Calculated properties

r²SCAN+rVV10 gives 1T-hafnium diselenide (P-3m1) an a-axis lattice constant of 3.757 Å and a length of lattice vector c of 6.201 Å. In the lab, it shows a = 3.748, c = 6.159 Å (octahedral coordination). DFT-r2SCAN gives Ca3SiO (Imma) an a-axis lattice constant of 6.636 Å, a unit cell dimension b of 9.388 Å and a length of lattice vector c of 6.658 Å. When it is measured, a = 6.668, b = 9.43, c = 6.668 Å (single crystal, 295 K, single-crystal XRD, on the paper's own axes). DFT-r2SCAN predicts that a freestanding sheet of TiSn4Se10 has an a-axis lattice constant of 3.784 Å, a unit cell dimension b of 33.00 Å and a vertical distance between the top and bottom atoms of 3.204 Å. DFT-r2SCAN predicts that Pb incorporated on the Bi sublattice in Ba2Bi (I4/mmm) (substitution level 1/10) has an a-axis lattice constant of 5.340 Å, a length of lattice vector c of 19.23 Å, an average distance from the impurity site to the 9 nearest atoms of 3.722 Å and a relative change in volume per atom of 0.472 %. DFT-r2SCAN predicts that CaCuAs (P-6m2) has an a-axis lattice constant of 4.104 Å and a length of lattice vector c of 4.144 Å. DFT-HSE06 gives Re incorporated on the W sublattice in zinc tungstate (ZnWO4) (P2/c) (substitution level 1/4) an a-axis lattice constant of 4.697 Å, a unit cell dimension b of 5.752 Å, a length of lattice vector c of 4.897 Å, an average distance from the impurity site to the 6 nearest atoms of 1.927 Å and a relative change in volume per atom of -0.160 %. DFT-r2SCAN gives AuCu2I2Br2 (Cmm2) an a-axis lattice constant of 8.111 Å, a unit cell dimension b of 8.295 Å, a length of lattice vector c of 6.122 Å, a density of 5.947 g/cm³, a ⟨dNN⟩ of 2.511 Å and an average nearest-neighbor distance around Au (CN = 4) of 2.696 Å. DFT-r2SCAN predicts that Cd substituting for Al in AlNbO4 (I41md) (1 in 6) has an a-axis lattice constant of 6.552 Å, a length of lattice vector c of 6.012 Å, an average distance from the impurity site to the 6 nearest atoms of 2.213 Å and a relative change in volume per atom of 4.271 %. r²SCAN+D3(BJ) gives W2Mo3S5Se5 (Cm) an a-axis lattice constant of 12.89 Å, a unit cell dimension b of 3.235 Å, a length of lattice vector c of 14.54 Å, a density of 6.962 g/cm³, a ⟨dNN⟩ of 2.440 Å and a β (conventional cell) of 107.7 °. DFT-r2SCAN gives N incorporated on the P sublattice in K3CaHP2O8 (C2/m) (substitution level 1/8) an a-axis lattice constant of 9.838 Å, a unit cell dimension b of 5.696 Å, a length of lattice vector c of 7.405 Å, an average distance from the impurity site to the 4 nearest atoms of 1.394 Å and a relative change in volume per atom of -0.789 %. r²SCAN+D3(BJ) predicts that ordered MoSe1.25Te0.75 (Cm) has an a-axis lattice constant of 27.52 Å, a unit cell dimension b of 3.387 Å, a length of lattice vector c of 5.863 Å and a β (conventional cell) of 102.3 °. DFT-r2SCAN gives Sc incorporated on the Zr sublattice (6-fold site) in hexagonal zirconium monoxide (doped with 5.56% scandium) an a-axis lattice constant of 5.302 Å, a length of lattice vector c of 3.159 Å, an average distance from the impurity site to the 6 nearest atoms of 2.245 Å and a relative change in volume per atom of -0.401 %. DFT-r2SCAN predicts that La3P2S (P-3m1) has an a-axis lattice constant of 4.256 Å and a length of lattice vector c of 10.39 Å. DFT-PBEsol gives Zn incorporated on the Pd sublattice (site 4 of 4) in ZrMn2Pd9 (P4/mmm) (substitution level 1/18) an a-axis lattice constant of 3.882 Å, a length of lattice vector c of 11.75 Å, an average distance from the impurity site to the 12 nearest atoms of 2.766 Å and a relative change in volume per atom of -0.063 %. DFT-r2SCAN gives CoSnF6 (R-3) an a-axis lattice constant of 5.171 Å and a length of lattice vector c of 13.82 Å. Experiment gives CoSnF6 (R-3) a = 5.211, c = 13.933 Å (diffraction). DFT-r2SCAN gives In incorporated on the Sn sublattice (site 2 of 2) in PbSn2HgTe4 (P2/m) (doped with 25% indium) an a-axis lattice constant of 7.718 Å, a unit cell dimension b of 4.457 Å, a length of lattice vector c of 7.804 Å, an average distance from the impurity site to the 6 nearest atoms of 3.091 Å and a relative change in volume per atom of -1.042 %. DFT-r2SCAN predicts that In incorporated on the Hg sublattice (next to 1 Se and 3 Te) in CdHg3SeTe3 (Amm2) (substitution level 1/12) has an a-axis lattice constant of 4.586 Å, a unit cell dimension b of 9.203 Å, a length of lattice vector c of 12.96 Å, an average distance from the impurity site to the 4 nearest atoms of 2.798 Å and a relative change in volume per atom of 0.957 %. DFT-r2SCAN gives Co incorporated on the Ag sublattice in chalcopyrite AGSe (substitution level 1/8) an a-axis lattice constant of 5.959 Å, a length of lattice vector c of 11.06 Å, an average distance from the impurity site to the 4 nearest atoms of 2.443 Å and a relative change in volume per atom of -1.341 %. DFT-r2SCAN predicts that La6YAl (P4/mmm) has an a-axis lattice constant of 5.069 Å and a length of lattice vector c of 10.48 Å. DFT-r2SCAN gives Pb substituting for Al (site 2 of 3) in Ti4TaAl5 (P4/mmm) (1 in 20) an a-axis lattice constant of 2.827 Å, a length of lattice vector c of 20.47 Å, an average distance from the impurity site to the 12 nearest atoms of 2.918 Å and a relative change in volume per atom of 1.365 %. r²SCAN+D3(BJ) predicts that ZrSn2S4Se2 (C2/m) has an a-axis lattice constant of 13.86 Å, a unit cell dimension b of 3.714 Å and a length of lattice vector c of 8.742 Å. DFT-r2SCAN predicts that Ca incorporated on the Mg sublattice (site 3 of 3) in Mg9In4 (I4/m) (substitution level 1/27) has an a-axis lattice constant of 11.44 Å, a length of lattice vector c of 4.544 Å, an average distance from the impurity site to the 12 nearest atoms of 3.263 Å and a relative change in volume per atom of 1.647 %. DFT-PBEsol gives Li incorporated on the Ga sublattice (next to 8 Ga and 1 Ge) in Ga8Ge (C2/m) (substitution level 1/24) an a-axis lattice constant of 2.762 Å, a unit cell dimension b of 15.64 Å, a length of lattice vector c of 7.540 Å, an average distance from the impurity site to the 9 nearest atoms of 2.850 Å and a relative change in volume per atom of -0.789 %. DFT-r2SCAN gives Ge substituting for As (8-fold site) in La2Ir4InAs3 (P-4m2) (1 in 12) an a-axis lattice constant of 4.199 Å, a length of lattice vector c of 10.94 Å, an average distance from the impurity site to the 8 nearest atoms of 2.810 Å and a relative change in volume per atom of -0.059 %. DFT-r2SCAN predicts that Ti incorporated on the Nb sublattice (site 1 of 6) in ordered NbAs0.25P0.75 (Pmm2) (substitution level 1/16) has an a-axis lattice constant of 3.359 Å, a unit cell dimension b of 6.731 Å, a length of lattice vector c of 11.55 Å, an average distance from the impurity site to the 6 nearest atoms of 2.537 Å and a relative change in volume per atom of -0.166 %. DFT-r2SCAN predicts that Mg incorporated on the Ti sublattice (site 1 of 2) in titanium trialuminide (TiAl3) (I4/mmm) (doped with 25% magnesium) has an a-axis lattice constant of 3.874 Å, a length of lattice vector c of 34.15 Å, an average distance from the impurity site to the 12 nearest atoms of 2.881 Å and a relative change in volume per atom of 2.762 %. DFT-r2SCAN gives Y5RuIr4 (P4/mmm) an a-axis lattice constant of 3.425 Å, a length of lattice vector c of 16.90 Å, a density of 11.01 g/cm³, a ⟨dNN⟩ of 2.944 Å and a shortest nearest-neighbor distance of 2.933 Å. DFT-r2SCAN predicts that In substituting for Ag in Mg13Ag2 (P-1) (1 in 6) (remark: doubtful: the k-mesh, or the interpolation on it, may be too coarse) has an a-axis lattice constant of 5.772 Å, a unit cell dimension b of 7.691 Å and a length of lattice vector c of 8.058 Å. DFT-r2SCAN gives Sn substituting for Se in zinc-blende HgSe (F-43m) (25% Sn) an a-axis lattice constant of 6.289 Å, an average distance from the impurity site to the 4 nearest atoms of 2.746 Å and a relative change in volume per atom of 5.203 %. DFT-r2SCAN predicts that Ca2Ni3AlSi4 (P-4m2) has an a-axis lattice constant of 3.949 Å and a length of lattice vector c of 9.990 Å. DFT-r2SCAN predicts that N substituting for C (next to 6 Zr) in HfZr3C2 (P-3m1) (1 in 12) has an a-axis lattice constant of 6.622 Å, a length of lattice vector c of 5.397 Å, an average distance from the impurity site to the 6 nearest atoms of 2.282 Å and a relative change in volume per atom of -0.560 %. DFT-PBEsol gives Se substituting for S (4-fold site) in Nb6SnS8 (P-3) (1 in 24) an a-axis lattice constant of 9.500 Å, a length of lattice vector c of 3.359 Å, an average distance from the impurity site to the 4 nearest atoms of 2.613 Å and a relative change in volume per atom of 0.490 %.